Simulation summary

Crystal	Symmetry	Case	Method	Remark	Calculated electronic band gap [eV]	experimental value
B1 YN	-	+1.6% axial strain along [110] at fixed cross-section	B3LYP	-	1.61	unstrained YN (Fm-3m): band gap 1.5 eV
tetragonal calcium lead titanium oxide CaPbTi2O6	P4mm, #99	-	HSE	-	3.38	-
HgZn2SeTe2	P3m1	-	PBEsol0	-	0.45	-
orthorhombic Si3GeSn2	Imm2, #44	uniaxial [001] strain of +1.6%	r²SCAN	-	0.00	-
TiN	P63/mmc	-2% uniaxial strain along [11-20]	BLYP	-	0.00	unstrained TiN (rock-salt (B1), Fm-3m): band gap 0 eV (a metal, no gap)
rhombohedral scandium gallium oxide Sc3GaO6	R3, #146	-	r²SCAN	-	4.88	-
hexagonal Rb3Cl2I	P-6m2, #187	-	HSE06@PBE	-	4.54	-
Bi3SbSeTe5	Pm	-1.6% uniaxial strain along [100]	optB88-vdW	-	0.28	-
rhombohedral MoSeTe	R3m, #160	+1.5% shear, axes [1-100] and [0001]	PBE0@PBE	-	1.57	-
hexagonal lanthanum cerium bromide LaCeBr6	P-6, #174	-	HSE	-	3.95	-
Li3Ag3Sn2	R3m	+1% uniaxial strain along [1-100], other dimensions held	r²SCAN	-	0.00	-
monoclinic scandium aluminum gallium nitride Sc2AlGaN4	Cm, #8	-	r²SCAN+rVV10	-	1.43	-
Mo2SSe2Te	P21/m	+2.4% biaxial strain in the (001) plane	HSE06@PBE	-	1.02	-
monoclinic Ta2Nb2AsP3	C2, #5	uniaxial [100] strain of +2%	r²SCAN	-	0.00	-
PdPtGeSi	Pm	-4.5% biaxial strain in the (100) plane, other dimensions held	GGA-PBE	-	0.00	-
Bi3SbTe6	-	sheet	HSE06+D3(BJ)	-	1.30	-
monoclinic titanium hafnium molybdenum carbide Ti2HfMoC4	C2/m, #12	+2.4% axial strain along [010] at fixed cross-section	r²SCAN	-	0.00	-
As2Se3	-	2D sheet	HSE06@PBE	-	1.29	-
cubic GaB3P4	P-43m, #215	-	PBE0	-	1.96	-
In2Ga3AsN4	P1	+0.8% uniaxial strain along [001]	HSE06@PBE	-	1.12	-
monoclinic In2AlPAs2	Cm, #8	under 8 GPa	GGA-PBE	-	1.10	-
monoclinic tungsten molybdenum telluride WMoTe4	Pm, #6	-	HSEsol	-	0.00	-
tetragonal magnesium copper selenide MgCu2Se2	P-4m2, #115	uniaxial [100] strain of +1%	HSEsol	doubtful: the step to a band edge, which was taken from another method's bands, may not hold here	0.45	-
alpha-LiGaO2	-	uniaxial [0001] strain of -0.5%	GW (G₀W₀@PBE)	-	6.13	unstrained LiGaO2 (orthorhombic, Pna21): band gap 5.6 eV
hexagonal Sr3PBi	P-6m2, #187	-	HSE06@PBE	-	0.54	-
Zn3Hg3Se2Te4	P3m1	-	HSE	-	0.31	-
ZrGeSi2O8	C2	-	GLLB-SC	-	7.92	-
cubic Al4PAs3	P-43m, #215	uniaxial [001] strain of +2%	PBEsol+SOC	-	1.06	-
cubic perovskite BaRuO3	Pm-3m	-	GGA-PBEsol	-	0.00	-
tetragonal Ni-Ga-Al compound Ni6GaAl	P4/mmm, #123	under 1.5 GPa	PW91	-	0.00	-
tetragonal sodium bismuth sulfide NaBiS2	I4_1/amd, #141	+3% isotropic strain within the (001) plane	GGA-PBEsol	-	0.81	NaBiS2 (alloy, Fm-3m): band gap 1.4 eV (nanostructure, optical absorption)
orthorhombic cobalt copper germanide CoCuGe2	Pmn2_1, #31	-1% isotropic strain within the (100) plane	r²SCAN	-	0.00	-